Formula  Space group  System  Method  Remark  Result  measured
AlB2-type magnesium diboride  -  -  RPBE  -  a-axis lattice constant 3.0954 Å; lattice parameter c 3.5601 Å  a = 3.085, c = 3.521 Å (polycrystal, 298 K, sintered 660 C 48 h, XRD Rietveld refinement)
La-substituted polar orthorhombic Hf0.5Zr0.5O2 with La on 6.25% of cation sites and 1.56% of the O sites vacant to compensate it  -  (111) film, biaxial strain ε = +3%, one quasi-random cation arrangement in a Hf15Zr15La2O63 cell  DFT (LDA)  not checked against measurements  unit-cell parameter a 5.281 Å; b-axis lattice parameter 5.088 Å; lattice constant c 5.104 Å  -
layered hexagonal GaN doped with 33.3 cat% Sc, held flat  -  Ga32Sc16N48 SQS supercell, one configuration, coherent with wurtzite (0001) at +1% biaxial strain  DFT-r2SCAN  not checked against measurements  unit-cell parameter a 3.338 Å; lattice constant c 4.792 Å  -
CsCl-type ZrOs  -  -  DFT-PBEsol  -  a-axis lattice constant 3.247 Å  a = 3.263 Å (diffraction)
layered hexagonal (held flat) Al0.83Sc0.17N with Lu on 12.5% of the cation sites  -  stress-free, one quasi-random Al34Sc8Lu6N48 cell  r²SCAN+rVV10  not checked against measurements  unit-cell parameter a 3.433 Å; lattice constant c 4.319 Å  -
Ba-substituted polar orthorhombic Hf0.5Zr0.5O2 with Ba on 6.25% of cation sites and 3.12% of the O sites vacant to compensate it  -  (111) film, biaxial strain ε = +2%, one quasi-random cation arrangement in a Hf15Zr15Ba2O62 cell  DFT-r2SCAN  not checked against measurements; the polar phase is strongly distorted  unit-cell parameter a 5.309 Å; b-axis lattice parameter 5.102 Å; lattice constant c 5.174 Å  -
alpha-MoSi2  I4/mmm  -  DFT-PBEsol  -  a-axis lattice constant 3.190 Å; lattice parameter c 7.821 Å  a = 3.19, c = 7.83 Å (C11b)
B1 scandium arsenide  -  -  DFT-PBEsol  -  a-axis lattice constant 5.410 Å  a = 5.487 Å (NaCl type)
Gd-substituted polar orthorhombic HfO2 with Gd on 12.5% of cation sites and 3.12% of the O sites vacant to compensate it  -  (001) film, biaxial strain ε = 0%, one quasi-random cation arrangement in a Hf28Gd4O62 cell  r²SCAN+rVV10  not checked against measurements  unit-cell parameter a 5.256 Å; b-axis lattice parameter 5.065 Å; lattice constant c 5.120 Å  -
Nb2C (diniobium carbide)  P-3m1, trigonal  -  RPBE  the lattice has imaginary phonons at 295 K in one or more functionals  a-axis lattice constant 3.152 Å; lattice parameter c 5.011 Å  a = 3.128, c = 4.974 Å (Mo2C type, pseudohexagonal)
AlN (wurtzite), Y content 41.7% of cation sites  -  zero stress, one Al28Y20N48 special quasirandom structure (SQS)  r²SCAN+rVV10  not checked against measurements  unit-cell parameter a 3.415 Å; lattice constant c 5.204 Å  -
layered hexagonal AlN co-doped with 16.7 cat% Zn and 16.7 cat% Hf, held flat  -  zero stress, one Al32Zn8Hf8N48 special quasirandom structure (SQS)  DFT-r2SCAN  not checked against measurements  unit-cell parameter a 3.390 Å; lattice constant c 4.345 Å  -
Ga0.75Sc0.25N (wurtzite), Y content 8.33% of cation sites  -  zero stress, one Ga32Sc12Y4N48 special quasirandom structure (SQS)  DFT-PBEsol  not checked against measurements  unit-cell parameter a 3.327 Å; lattice constant c 5.199 Å  -
Sc-substituted polar orthorhombic Hf0.5Zr0.5O2 with Sc on 6.25% of cation sites and 1.56% of the O sites vacant to compensate it  -  (001) film, biaxial strain ε = +3%, one quasi-random cation arrangement in a Hf15Zr15Sc2O63 cell  DFT-PBEsol  not checked against measurements  unit-cell parameter a 5.390 Å; b-axis lattice parameter 5.185 Å; lattice constant c 4.982 Å  -
layered hexagonal Al0.67Sc0.33N doped with 8.33 cat% B, held flat  -  Al28Sc16B4N48 SQS supercell, one configuration, coherent with wurtzite (0001) at +3% biaxial strain  r²SCAN+rVV10  not checked against measurements  unit-cell parameter a 3.342 Å; lattice constant c 4.451 Å  -
h-BN-like Zn0.67Mg0.33O with 2.08% Sn and 2.08% compensating vacancies on the cation sublattice, constrained to be planar  -  zero stress, one Zn30Mg16SnO48 special quasirandom structure (SQS)  DFT (LDA)  not checked against measurements  unit-cell parameter a 3.405 Å; lattice constant c 4.332 Å  -
rutile-type TiO2 with 6 Zr substituted for Ti per 8 formula units  -  one special quasirandom structure, stress-free, monoclinic Cm, axes of the ideal rutile cell ordered a ≤ b  r²SCAN+rVV10  not checked against measurements  cell parameter a 4.799 Å; unit cell parameter b 4.799 Å; lattice parameter c 3.181 Å; volume per formula unit 36.63 Å^3; maximum lattice angle deviation from 90° 0.4 deg  -
RhZn  Pm-3m  -  DFT-r2SCAN  -  a-axis lattice constant 2.986 Å  a = 3.009 Å (X-ray diffraction)
GaN (wurtzite), Sc content 50% of cation sites  -  (0001) film, biaxial strain ε = -3%, one quasi-random cation arrangement in a Ga24Sc24N48 cell  DFT-r2SCAN  not checked against measurements  unit-cell parameter a 3.282 Å; lattice constant c 5.350 Å  -
HfNi2Si2  I4/mmm  -  DFT-PBEsol  -  a-axis lattice constant 3.7111 Å; lattice parameter c 9.611 Å  -
wurtzite-type GaN doped with beryllium on 4.17% of the cation sites and oxygen on 4.17% of the anion sites  -  zero stress, one Ga46Be2N46O2 special quasirandom structure (SQS)  DFT (LDA)  not checked against measurements  unit-cell parameter a 3.140 Å; lattice constant c 5.114 Å  -
TiO2 in its rutile form  -  (110) film strained 50% of the way to the lattice of WO2, space group Imma, the ideal rutile cell's axes a ≤ b  r²SCAN+rVV10  not checked against measurements  cell parameter a 4.676 Å; unit cell parameter b 4.676 Å; lattice parameter c 2.861 Å; volume per formula unit 31.27 Å^3; maximum lattice angle deviation from 90° 1.5 deg  -
zb-AlN:Ca,Hf with Ca on 12.5% and Hf on 12.5% of cation sites  -  zero stress, one Al36Ca6Hf6N48 special quasirandom structure (SQS)  DFT-r2SCAN  not checked against measurements  unit-cell parameter a 4.548 Å  -
polar orthorhombic (Pca21) Hf0.5Zr0.5O2 with Sc on 6.25% of the cation sites and Ta on 6.25% of the cation sites  -  stress-free, one quasi-random Hf14Zr14Sc2Ta2O64 cell  r²SCAN+rVV10  not checked against measurements  unit-cell parameter a 5.240 Å; b-axis lattice parameter 5.025 Å; lattice constant c 5.052 Å  -
zinc-blende Al0.67Sc0.33N doped with 6.25% Mg on the cation sublattice and compensated by 2.08% vacancies on the N sublattice  -  zero stress, one Al29Sc16Mg3N47 special quasirandom structure (SQS)  DFT-PBEsol  not checked against measurements  unit-cell parameter a 4.565 Å  -
phosphorus-substituted Al0.67Sc0.33N in the wurtzite structure at an anion-site concentration of 2.08%  -  zero stress, one Al32Sc16PN47 special quasirandom structure (SQS)  r²SCAN+rVV10  not checked against measurements  unit-cell parameter a 3.280 Å; lattice constant c 5.002 Å  -
a (001) superlattice of rutile TiO2 and SiO2  -  1 and 3 cation planes in turn, stress-free, space group Cmmm, the ideal rutile cell's axes a ≤ b  DFT-PBEsol  not checked against measurements  cell parameter a 4.297 Å; unit cell parameter b 4.297 Å; lattice parameter c 2.757 Å; volume per formula unit 25.45 Å^3; maximum lattice angle deviation from 90° 0.9 deg  -
rutile TiO2/GeO2 (001) superlattice  -  1 and 1 cation planes in turn, stress-free, space group Cmmm, the ideal rutile cell's axes a ≤ b  r²SCAN+rVV10  not checked against measurements  cell parameter a 4.517 Å; unit cell parameter b 4.517 Å; lattice parameter c 2.895 Å; volume per formula unit 29.53 Å^3; maximum lattice angle deviation from 90° 0.3 deg  -
nitrogen- and fluorine-doped TiO2 anatase (1 N and 1 F in place of oxygen in 8 formula units)  -  lowest arrangement found, stress-free, space group Cmm2, the ideal anatase cell's axes a ≤ b  r²SCAN+rVV10  not checked against measurements  cell parameter a 3.780 Å; unit cell parameter b 3.809 Å; lattice parameter c 9.530 Å; volume per formula unit 34.30 Å^3  -
GaN (wurtzite), Y content 25% of cation sites  -  zero stress, one Ga36Y12N48 special quasirandom structure (SQS)  DFT-r2SCAN  not checked against measurements  unit-cell parameter a 3.348 Å; lattice constant c 5.282 Å  -
rutile-type TiO2 with 6 Ge substituted for Ti per 8 formula units  -  1 SQS, σ_ij = 0, SG Imm2, ideal rutile axes, a ≤ b  r²SCAN+rVV10  not checked against measurements  cell parameter a 4.448 Å; unit cell parameter b 4.448 Å; lattice parameter c 2.903 Å; volume per formula unit 28.71 Å^3  -
wz-AlN:Zn,Si with 16.7% Zn and 16.7% Si as percentages of all cation sites  -  (0001) film, biaxial strain ε = +3%, one quasi-random cation arrangement in an Al32Zn8Si8N48 cell  DFT (LDA)  not checked against measurements  unit-cell parameter a 3.172 Å; lattice constant c 4.875 Å  -